DFT results

Q: What does r2SCAN give for F₆GaNaSr (P2₁2₁2₁)?
A: The bulk modulus B0 is 43 GPa.

Q: What does r2SCAN+U give for F₆NaSrV (P2₁2₁2₁)?
A: The bulk modulus B0 is 38 GPa.

Q: What does r2SCAN give for BiSeTe (C2/m)?
A: The bulk modulus B0 is 18 GPa.

Task: estimate the r2SCAN result for Al₆PtSi₄Tb₂ (R3̄m).
Answer: bulk modulus B0 93 GPa

Q: What does r2SCAN+U give for Ba₂Cu₃GdO₆ (P4/mmm)?
A: The bulk modulus B0 is 107 GPa.

Q: What does r2SCAN give for Ge₂O₇Sr₂Zn melilite?
A: The bulk modulus B0 is 87 GPa.

Q: What does r2SCAN+rVV10 give for YGeTe4 (Cmc21)?
A: The bulk modulus B0 is 24 GPa.

Q: What does r2SCAN give for Hf₃N₄Sc₂ (C2/m)?
A: The bulk modulus B0 is 210 GPa.

Task: estimate the r2SCAN+rVV10 result for Pt2InTe3 (P-3m1).
Answer: bulk modulus B0 56 GPa

When Li2C2 (Immm) is measured, the bulk modulus is 39 GPa (powder, synchrotron XRD in a diamond anvil cell).
Q: What does r2SCAN+rVV10 give for Li2C2 (Immm)?
A: The bulk modulus B0 is 45 GPa.

Q: What does r2SCAN give for Cs₂F₈Zn₃ (C2/m)?
A: The bulk modulus B0 is 45 GPa.

Q: What does r2SCAN give for Mg4Rh7As6 (Im-3m)?
A: The bulk modulus B0 is 149 GPa.

Q: What does r2SCAN+U give for FeSO4 (Pnma)?
A: The bulk modulus B0 is 76 GPa.

Task: estimate the r2SCAN result for Al₉Pd₄Y₁₁ (Cmmm).
Answer: bulk modulus B0 74 GPa

Q: What does r2SCAN give for PtSe (P4₂/mmc)?
A: The bulk modulus B0 is 118 GPa.

Task: estimate the r2SCAN result for GaGePt₄Sc₂ (Amm2).
Answer: bulk modulus B0 167 GPa

Q: What does r2SCAN give for AlCrMgS₄ (Imma)?
A: The bulk modulus B0 is 88 GPa.

Task: estimate the r2SCAN result for Ir₃Se₈ (R3̄).
Answer: bulk modulus B0 96 GPa

Q: What does r2SCAN+rVV10 give for I₆MgTl₄ (Im3̄m)?
A: The bulk modulus B0 is 15 GPa.

Q: What does r2SCAN give for MgMnSiO₄ (magnesium manganese silicate) (Imma)?
A: The bulk modulus B0 is 169 GPa.

Q: What does r2SCAN give for InNY₂ (P6₃/mmc)?
A: The bulk modulus B0 is 90 GPa.

Task: estimate the r2SCAN result for FeMn₃ (Pmmm).
Answer: bulk modulus B0 83 GPa

Q: What does r2SCAN give for Gd3Y13O24 (P1)?
A: The bulk modulus B0 is 147 GPa.

Q: What does r2SCAN+rVV10 give for BeCd₄Te₅ (I4̄)?
A: The bulk modulus B0 is 46 GPa.

Task: estimate the r2SCAN+rVV10 result for BaO₂Tl₂ (R3̄m).
Answer: bulk modulus B0 38 GPa

Task: estimate the r2SCAN result for N₅OTi₆ (C2/m).
Answer: bulk modulus B0 277 GPa

Q: What does PBEsol give for Sc6Se2S3 (C2/m)?
A: The bulk modulus B0 is 88 GPa.

Q: What does r2SCAN+rVV10 give for Hg2SnSe4 (I-4)?
A: The bulk modulus B0 is 35 GPa.

Task: estimate the r2SCAN result for Mo₁₂NiSi₃ (Fm3̄).
Answer: bulk modulus B0 265 GPa

Q: What does r2SCAN give for AgC₂CdTi₄ (P6̄m2)?
A: The bulk modulus B0 is 128 GPa.

Task: estimate the r2SCAN result for Ge₅Y₂ (Pmmn).
Answer: bulk modulus B0 80 GPa

Q: What does r2SCAN give for CoDySn (Pnma)?
A: The bulk modulus B0 is 78 GPa.